DFT results

Formula, Symmetry, Case, Method, Remark, Highest phonon wavenumber at q = 0 (without LO–TO splitting) [1/cm], lab value
GeSb2Se2Te2, -, "sheet, +1.5% uniaxial strain along a shortest lattice vector", DFT (LDA), without LO-TO splitting, 196, -
SnNiCuAu, Pmn2₁, -, MACE-MPA-0 (machine-learned potential), without LO-TO splitting, 179, -
RbYF4, R-3m, on the lattice of KYF4, DFT-PBEsol, without LO-TO splitting, 486, -
wurtzite GaN, P63mc, +1.5% shear strain between [1-100] and [0001], PET-OMat-S (machine-learned potential), without LO-TO splitting, 665, "unstrained GaN (P63mc): highest zone-centre phonon 692 cm⁻¹ (300 K, inelastic x-ray scattering)"
YHf₂, R3̄m, -, PET-MAD-S 1.6 (machine-learned potential), without LO-TO splitting, 135, -
Sc3AlN4, C2/m, -1.6% biaxial strain in the (001) plane, PET-OMat-S (machine-learned potential), without LO-TO splitting, 675, -
Ni₂NbHf, P4/mmm, -, SevenNet-l3i5 (machine-learned potential), without LO-TO splitting, 256, -
α-LiH₂N, I4̄, 4 GPa, DFT-PBEsol, without LO-TO splitting, 3394, "LiH2N (tetragonal lithium amide, I-4) at ambient pressure: highest zone-centre phonon 3324 cm⁻¹ (powder, Raman microscopy)"
ordered K₀.₅Li₀.₅BiO₃, R3, -, SevenNet-0+D3(BJ) (machine-learned potential), without LO-TO splitting, 630, -
ordered Sn₀.₅Ge₀.₅, P6₃mc, uniaxial [0001] strain of -1.2%, GFN1-xTB (tight binding), without LO-TO splitting, 236, -
1T-vanadium(IV) telluride, P3̄m1, -, DFT (LDA), without LO-TO splitting, 304, -
ordered Hf₀.₇₅Ti₀.₂₅O₂, I4̄2m, -, DFT-PBE, without LO-TO splitting, 726, -